Calculated properties

[MACE-MPA-0 (machine-learned potential)] CuAs2PtO6 (space group #146): VRH shear modulus G = 10.06 GPa, Hill Young's modulus EH = 27.54 GPa, elastic stiffness constant C11 = 68.71 GPa, elastic stiffness constant C12 = 34.39 GPa, elastic stiffness constant C13 = 8.03 GPa, elastic stiffness constant C33 = 77.82 GPa
[HSE06+D3] C3H3N7O3 (space group #2), biaxial ε∥ = +1.6%, (100) plane: calculated band gap = 4.45 eV
[r²SCAN+rVV10] beta-tin monoselenide (space group #63): longest Se bond length in the first coordination shell = 3.005 angstrom
[mBEEF] Ti3VS6 (space group #148) (remark: doubtful: it includes the strain energy of another functional's geometry): formation energy per atom = -1.42 eV/atom
[SCAN] Ta2Zn (space group #69), +1% uniaxial deformation along [010]: calculated band gap = 0.00 eV
[vdW-DF] CsK2Ag3C6 (space group #12) (remark: doubtful: it includes the strain energy of another functional's geometry): formation energy per atom = 0.17 eV/atom
[r²SCAN+rVV10] Zr3Se2Te4 (space group P-3m1), -2.25% biaxial strain in the (0001) plane: electronic density of states near the Fermi level (within about 0.2 eV) = 0.260 states/eV per atom, mean biaxial stress (tension positive) = -2.132 GPa
[r2SCAN] BaVAs2O8 (space group C2/m), at 10 GPa: V/N = 12.5 Å3/atom; vs observed: BaVAs2O8 (P21/c) at ambient pressure: volume = 13.99 Å³/atom (diffraction)
[r2SCAN] Mg2SnCdSe4 (space group #12): hole effective mass (harmonic mean over directions) = 0.472 m_e
[SevenNet-0 (machine-learned potential)] IrCo7 (space group #225): isotropic aggregate VP = 4.517 km s⁻¹, transverse acoustic velocity vT in polycrystalline form = 2.067 km s⁻¹, Debye temperature from elastic constants = 310.5 K
[TPSS] HfTiV2N4 (space group Pmm2) (remark: doubtful: it includes the strain energy of another functional's geometry): formation energy per atom = -1.41 eV/atom
[HISS] Rh7Co (space group #225) (remark: not the ground state): bulk elastic modulus = 265 GPa
[r2SCAN] Au4CuIn5 (space group #156): density = 10.41 g/cm^3, average nearest-neighbor distance ⟨dNN⟩ = 2.764 angstrom, a-axis length = 4.307 angstrom, unit-cell edge length c = 14.16 angstrom, ⟨dNN⟩ (Au site, 12-fold coordination) = 3.344 angstrom
[PBEsol] Cu2Al5 (space group #166), biaxially strained by +1.6% in the (0001) plane, cell otherwise fixed: electronic density of states near the Fermi level (within about 0.2 eV) = 0.350 states/eV per atom, energy relative to the unstrained structure = 4.777 meV atom⁻¹, mean biaxial stress (tension positive) = 3.249 GPa
[EAM (force field)] CoAu4Cu5 (space group #156): bulk elastic modulus = 144 GPa
[r2SCAN] Ir3Al (space group #140), P = 15 GPa: volume strain εV = -4.354 %